TaVN2 in P-6m2 (-2.4% biaxial strain in the (10-10) plane) was studied in WC, where its DOS within ~0.2 eV of EF equals 0.108 states/eV per atom.
Ti3Co3Ge2Si in No. 189 (+0.5% equibiaxial strain in (0001)) was studied in GGA-PBE, where its spin polarization near the Fermi level equals 11.18 %, its maximum local spin moment equals 0.261 Bohr magnetons, its E_strained − E_unstrained equals 0.220 meV atom⁻¹ and its half-trace of the in-plane stress tensor (compression negative) equals 0.943 GPa.
Within GGA-PBEsol, ordered In0.5Al0.5Sb in No. 115 (-0.75% equibiaxial strain in (001)) is found to have a relative change in the (001) interplanar spacing of 0.803 %.
Within MACE-MPA-0 (machine-learned potential), Ta2Nb3C2N3 in No. 38 is found to have a lowest optical phonon frequency at Γ (imaginary shown as negative) of 60.74 cm-1.
NbTiSiGe in No. 47 was studied in GGA-PBE, where its distance from titanium to the furthest atom in its first coordination sphere equals 2.993 Å.
Experiment gives Ru (hexagonal, P63/mmc) a Debye temperature of 600 K. Within PET-OMat-S (machine-learned potential), face-centered cubic Ru is found to have an elastic-constant Debye temperature TD of 508.6 K.
Within PET-MAD-S 1.6 (machine-learned potential), ZrScInC in No. 187 (-2% equibiaxial strain in (10-10)) is found to have a volume per atom of 18 Å³/atom.
Sr2TaTiO6 in Fm-3m was studied in GGA-PBEsol, where its volume per atom equals 12 Å³/atom.
Ag2Cu3NiSn2 in No. 6 was studied in PET-OMat-S (machine-learned potential), where its volume per atom equals 16 Å³/atom.
Within DFT-LDA, BAs in P63/mmc (+1% biaxial strain in the (0001) plane) is found to have an E_strained − E_unstrained of 4.946 meV atom⁻¹ and a half-trace of the in-plane stress tensor (compression negative) of 4.533 GPa.
spinel Mg2VO4 (+2.4% [001]/[110] shear strain) was studied in DFT-LDA, where its calculated band gap Eg equals 0.0 eV.
Experimentally, ZnO (P63mc) has a highest zone-centre phonon of 552 cm⁻¹ (the silent B1 mode, at 10 K, by inelastic neutron scattering, on a single crystal). wurtzite ZnO in No. 186 (+0.75% strain applied along the [11-20] axis) was studied in PET-OMat-S+D3(BJ) (machine-learned potential) (remark: without LO-TO splitting), where its maximum zone-center phonon frequency (no LO-TO splitting) equals 528 cm-1.
PbLa2TiO6 in No. 148 (at a pressure of 4.5 GPa) was studied in GGA-PBE, where its volume per atom equals 15 Å³/atom.
Pb2SnTiO6 in No. 160 was studied in HSE06 hybrid DFT, where its calculated minimum direct band gap equals 4.078 eV.
Within GGA-PBE, BaFe2PbO6 in No. 123 (-2.4% equibiaxial strain in (001)) is found to have a net spin moment of 0.7 μ_B/atom.
Experiment gives unstrained GaSe (hexagonal, P63/mmc) an electron mass of 1.6 m_e (along c). 2H beta-GaSe (+3.38% [1-100]/[0001] shear strain) was studied in SCAN (remark: doubtful), where its electron band mass equals 0.13 m₀.
ordered Na0.5Li0.5CuSe in No. 99 (ε = +3% along [001], all other strain components zero) was studied in MACE-MPA-0 (machine-learned potential), where its E_strained − E_unstrained equals 1.168 meV atom⁻¹ and its applied uniaxial stress (σ > 0 for tension) equals 0.593 GPa.
Within GGA-PBEsol, Mo2Cr2CN3 in No. 156 (remark: doubtful: it includes the strain energy of another functional's geometry) is found to have a formation energy of -0.5 eV per atom.
Within PBE+D3(BJ), Hf3ZrS6Se2 in Pm is found to have a calculated band gap Eg of 0.6 eV.
Within SevenNet-l3i5 (machine-learned potential), PbCdS2 in No. 156 (at a pressure of 4.5 GPa) is found to have a volume per atom of 28 Å³/atom.
Mo6Cu7 in No. 166 was studied in SCAN, where its DOS within ~0.4 eV of EF equals 0.747 states/eV per atom.
Li5BiO in No. 216 was studied in GGA-PBE (remark: doubtful: the gap is so narrow that the bands may be crossed or inverted), where its calculated band gap Eg equals 0.1 eV.
Within GGA-PBEsol, InPt in No. 221 (using the InRh cell parameters) is found to have a DOS within ~0.2 eV of EF of 0.334 states/eV per atom and a Fermi velocity averaged over the Fermi surface of 10.51 10⁵ m/s.
In the lab, ZnS (zinc blende, F-43m) at ambient pressure shows an electronic permittivity of 5.1. zinc-blende ZnS in No. 216 (at a pressure of 6 GPa) was studied in GGA-PBEsol, where its direction-averaged optical dielectric constant equals 6.085.
Ta3CN2 in No. 187 was studied in MACE-MPA-0 (machine-learned potential), where its volume per atom equals 11 Å³/atom.
Ga4AlAs5 in I-4 was studied in r2SCAN+D3(BJ) (remark: doubtful: it includes the strain energy of another functional's geometry), where its formation energy equals -0.5 eV per atom.
CrFePbO5 in No. 12 was studied in r2SCAN meta-GGA, where its calculated k-mesh bandgap (can be wider than the actual bandgap, values under 0.1 eV given as 0) equals 0.36 eV.
Within PBEsol+D3(BJ), GaAl2BN4 in No. 187 (at a pressure of 1 GPa) is found to have a calculated minimum direct band gap of 2.069 eV.
Measurements on In0.75Ga0.25P (P63mc) find a band gap of 1.6 eV (nanostructure, 10 K, photoluminescence assigned to band-to-band emission). ordered In0.75Ga0.25P in No. 160 was studied in GGA-PBEsol, where its calculated band gap Eg equals 0.5 eV.
Within PET-OMAD-S+D3(BJ) (machine-learned potential), ordered InP0.25As0.75 in No. 35 (under biaxial strain of +3.6% in the (100) plane, other dimensions fixed) is found to have a lowest optical phonon frequency at Γ (imaginary shown as negative) of 51.22 cm-1.
Within PET-MAD-S 1.6 (machine-learned potential), Si2GeO6 in No. 5 is found to have a volume per atom of 13 Å³/atom.
Ti2CN in R-3m (-1% biaxial strain in the (0001) plane) was studied in GFN1-xTB (tight binding), where its volume per atom equals 9 Å³/atom.